Rb2NaNbOF5 [I4mm], neutral F vacancy (2-fold site), 30-atom cell by HSE06 (remark: doubtful: the average over energy may be far from the value at the Fermi level itself, and can even change the other way) -> density of states within about 0.4 eV of the Fermi level 0.286 states/eV per atom
Heusler TaNi2Al (110) surface, 12.6 Å thick layer by r2SCAN -> surface energy 2.20 J/m2
NiAs-type NbS (11-20) surface [P6_3/mmc], 4.9 Å thick layer by SG4 -> work function 3.60 eV
CuGaSeTe [I212121] by r2SCAN -> calculated band gap 0.53 eV; vs experiment: CuGaSeTe (I-42d): band gap 1.4 eV (film, optical transmittance and reflectance)
SbNSe [P2_1/c] by LDA (remark: doubtful) -> hole mass (harmonic mean over directions) 0.261 m_e
RbSrCl2Br (100) surface [P4/mbm], 7.6 Å thick layer by PET-OMAD-S (machine-learned potential) -> surface energy 0.20 J/m2
ScBiO3 (001) surface [P2_1/c], 3.8 Å thick layer by r²SCAN+rVV10 -> electron affinity 1.92 eV
MgYNi2Si2 (10-10) surface [P-3m1], 13.9 Å thick layer by MACE-MPA-0 (machine-learned potential) -> surface energy 1.84 J/m2
BaAg2Al2 [I4/mmm] by MACE-MPA-0 (machine-learned potential) -> lowest optical phonon at the zone centre (negative if imaginary) 71.25 cm⁻¹
V4W3Mn [P4/mmm], neutral antisite vanadium on the Mn sublattice, 32-atom simulation cell, with respect to the elemental phases by SOGGA11 (remark: doubtful: it includes the strain energy of another functional's geometry) -> defect formation energy 0.60 eV
AsS2 [C2], sheet, 3 layers by HSE06+D3 -> calculated band gap 2.90 eV
MgSc4PdCu2 (11-20) surface [R-3m], 11.7 Å thick layer by PBEsol -> work function 3.66 eV
H2CuFe2As2O10 [P-1], neutral Cu interstitial, 34-atom cell by r2SCAN (remark: not the ground state) -> largest shift of a host atom 0.137 Å
chalcopyrite ZnSiAs2 [I-42d], Ga substituting for Si, 1 in 8 by r2SCAN -> lattice constant a 5.592 Å, lattice constant c 11.05 Å, mean distance from the doped site to its 4 nearest neighbours 2.436 Å, change in volume per atom 0.535 %
Co3Si [P63/mmc], W substituting for Si, 1 in 6 by mBEEF -> substitution energy 1.41 eV
KTaO3 (10-11) surface [R-3], 13.6 Å thick layer by MS0 -> calculated band gap 4.79 eV; vs experiment: bulk KTaO3 (perovskite, Pm-3m): band gap 3.6 eV
stannite Cu2ZnSiTe4, C at the Si position, substituted fraction x = 1/5 by DSH -> calculated gap between filled and empty levels 0.936 eV
Zn4SnGeO8 [I-4m2], Cd at the Zn position, substituted fraction x = 1/8 by AM05 (remark: doubtful: it includes the strain energy of another functional's geometry) -> substitution energy 1.02 eV
IrB [Cmcm], (100) surface, 4.0 Å film by r2SCAN -> work function 5.16 eV
V3B3C (001) surface [Cmcm], 7.4 Å thick layer by optB88-vdW (remark: doubtful: it includes the strain energy of another functional's geometry) -> surface energy 3.67 J/m2
Cs2GeBr6 (110) surface [Fm-3m], 11.3 Å thick layer by HSE03 (remark: doubtful: it includes the strain energy of another functional's geometry) -> surface energy 0.08 J/m2
IrCo3Ni2 (11-20) surface [P3m1], 3.8 Å thick layer by PBEsol -> mean distance to the nearest neighbour 2.322 Å, distance between the film's outermost nuclei 2.592 Å, shortest distance between two atoms 2.240 Å
Ta2W2VC5 (110) surface [I4/mmm], 6.5 Å thick layer by PBEsol -> work function 4.04 eV
BaLaFeO4 (100) surface [I4mm], 5.6 Å thick layer by r2SCAN -> ionization energy 3.01 eV
Cd2GeAs4 [Pnma], Bi at the As position (3-fold site), substituted fraction x = 1/16 by r2SCAN -> lattice constant a 7.309 Å, lattice constant b 7.552 Å, lattice constant c 12.78 Å, mean distance from the doped site to its 3 nearest neighbours 2.701 Å, change in volume per atom 1.560 %
LaIrAl [Pnma], neutral Ir monovacancy, 24-atom simulation cell, with respect to the elemental phases by vdW-DF-cx (remark: doubtful: it includes the strain energy of another functional's geometry) -> defect formation energy 2.24 eV
K2PdO2 [Cmc2_1] by DD-r²SCANH -> calculated widest gap near the Fermi level 4.337 eV, calculated gap between filled and empty levels 4.337 eV
Ti3Ni4 [R-3], Zr at the Ti position, substituted fraction x = 1/12 by r2SCAN -> substitution energy 0.07 eV
Al5NP4 [I-4] by PBEsol -> volume 17.9 Å³/atom
Heusler FeCo2Ge, Ga at the Fe position, substituted fraction x = 1/8 by r2SCAN -> density of states within about 0.4 eV of the Fermi level 0.202 states/eV per atom, net spin moment of the cell 43 μB, largest spin moment on one atom 3.120 μB
W3MoS7Se [Pm], two-dimensional crystal, 1-layer-thick film by r²SCAN+rVV10 (remark: doubtful) -> electron affinity 3.96 eV
W2Mo [I4/mmm] by HSE06 (remark: doubtful: it includes the strain energy of another functional's geometry) -> energy of formation 0.00 eV/atom